Simulation summary

Q: What does PBEsol+D3 give for the (11-20) face of ordered GaP0.4As0.6 in R3m, no. 160 (slab thickness = 7.9 Å)?
A: The electron affinity is 3.99 eV.

Q: What does r²SCAN+D4 give for an atomically thin sheet of AlOF in Pmmn, no. 59 (layer count 2)?
A: The calculated minimum direct band gap is 6.514 eV.

Task: estimate the PBEsol result for the (001) face of GdN in Fm-3m, no. 225 (slab thickness = 4.9 Å).
Answer: average nearest-neighbor distance 2.244 Å, slab thickness between the outermost nuclei 2.364 Å and smallest interatomic separation 2.244 Å

Q: What does HSE06@PBE give for the (11-20) surface of 4H-ZnS in P63mc (9.6 Å film)?
A: The calculated band gap is 3.59 eV.
In the lab, bulk ZnS (4H, P63mc) shows a band gap of 3.85 eV.

Task: estimate the PET-OMat-S (machine-learned potential) result for Sr2SnBiP2 in P4mm, no. 99.
Answer: cell volume per atom 30.2 Å³/atom

Q: What does AM05 give for AuCuIn2 in P-3m1, no. 164 (remark: doubtful: it includes the strain energy of another functional's geometry)?
A: The formation energy from the elements is -0.04 eV per atom.

Task: estimate the PBEsol+D3(BJ) result for a neutral As-site vacancy (site 1 of 5) in ordered In0.8Al0.2As in Cm, no. 8 (30 atoms/cell).
Answer: calculated maximum gap around the Fermi energy 0.501 eV and calculated gap between the highest occupied and lowest unoccupied levels 0.000 eV

Q: What does PBE give for Hg2AsI in R3m, no. 160?
A: The mean density of states in a window of roughly ±0.2 eV centred on E_F is 0.082 states/eV per atom.

Q: What does PBE give for ellisite (Tl3AsS3) in R3m, no. 160?
A: The cell length a is 9.859 Å, the lattice constant c is 7.294 Å, the crystallographic density D_x is 6.363 g/cm^3, the average nearest-neighbor distance is 2.616 Å and the average S nearest-neighbor distance is 2.283 Å.
Experiment gives it a = 9.571, c = 6.989 Å (single crystal, single-crystal diffraction) and a density of 7.1 g/cm³ (ellisite, synthetic).

Q: What does HSE03 give for the (110) face of KBiS2 in P4/mmm, no. 123 (slab thickness = 17.8 Å) (remark: doubtful: the step to a band edge, which was taken from another method's bands, may not hold here)?
A: The calculated minimum direct band gap is 0.413 eV.
Measurements on bulk KBiS2 (alloy, Fm-3m) find a band gap of 1.23 eV (diffuse reflectance).

Q: What does PBEsol give for a (0001)-oriented film of Ga2O3 (thickness of about 9 Å, with substitution of the outermost Ga by Sc)?
A: The E_vac − E_VBM is 3.90 eV.

Q: What does PBEsol give for In substituting for Si (next to 8 Mo and 2 Si) in tetragonal Mo5Si3 in I4/mcm (8.33% In)?
A: The cell length a is 9.675 Å, the lattice constant c is 4.908 Å, the average nearest-neighbor distance at the 10-coordinate dopant site is 2.668 Å and the relative change in volume per atom is 2.105 %.

Task: estimate the TPSS result for TaTiHf4Nb2Si8 in Cmmm.
Answer: mean density of states in a window of roughly ±0.4 eV centred on E_F 0.507 states/eV per atom

Task: estimate the PBE result for Y on the Hf site (site 1 of 2) in ordered Hf0.75Zr0.25S2 in P-3m1, no. 164 (substituted fraction x = 1/9) (remark: doubtful: it includes the strain energy of another functional's geometry).
Answer: substitution energy 0.74 eV

Task: estimate the SevenNet-0 (machine-learned potential) result for Ti3CN2 in P-3m1, no. 164.
Answer: cell volume per atom 9.8 Å³/atom

Q: What does rev-vdW-DF2 give for In3Ga2Te3Se2 in C2/m, no. 12 (remark: doubtful: it includes the strain energy of another functional's geometry)?
A: The formation energy from the elements is -0.34 eV per atom.